cubic AgAuMg2 in Fm-3m, no. 225 (I4/mmm symmetry prior to optimization) was studied in PBEsol, where its phonon-limited resistivity at 300 K equals 4.6 μΩ cm.
cubic Sc4Sb3Se in Pm-3m, no. 221 (cell parameters taken from Sc4As3Se) was studied in r2SCAN, where its phonon-limited resistivity at 300 K equals 15.3 μΩ cm.
cubic ReO3 in Pm-3m, no. 221 (+0.5% [111] uniaxial strain) was studied in PBEsol, where its phonon-limited resistivity at 300 K equals 5.2 μΩ cm. As measured, unstrained ReO3 (Pm-3m) has a resistivity of 9.2 μΩ cm (295 K).
Within PBEsol, Sc4HfCd in P4/mmm is found to have a phonon-limited resistivity at 300 K of 75.5 μΩ cm.